formula	symmetry	case	theory	remark	volume [Å³ per atom]	lab value
TaNb7C8	P2/m	-1% isotropic strain within the (001) plane	GGA-PBEsol	-	11	-
zincite (ZnO)	-	-	PW91	-	12	volume = 11.90 Å³/atom (298 K, diffraction)
ZnPb3	Fm-3m	-	MACE-MPA-0 (machine-learned potential)	-	29	-
Cd5S3Se2	I-4m2	-	r²SCAN	-	27	-
hexagonal Na3Sb	P63/mmc	-	r²SCAN	-	29	volume = 29.48 Å³/atom (diffraction)
Gd5Ga2Al	I4/mcm	-	PBE+U	-	26	-
Fe2PdZn	P4/mmm	-	GGA-PBEsol	not the ground state	13	-
tetragonal Ruddlesden-Popper Sr3Hf2O7	-	at 1.5 GPa	GGA-PBEsol	-	14	-
InGaPAs	R3m	-0.5% biaxial strain in the (0001) plane	GGA-PBE	-	25	-
WSeTe	P63mc	+1.5% isotropic strain within the (0001) plane	PBE+D3(BJ)	-	22	-
GeSi7	P-4m2	-	PET-OMat-S (machine-learned potential)	-	21	-
CuZn2GaS4	I-42m	+1.5% axial strain in the [001] direction	GGA-PBEsol	-	19	unstrained CuZn2GaS4 (I-42m): volume = 19.03 Å³/atom (299 K, diffraction)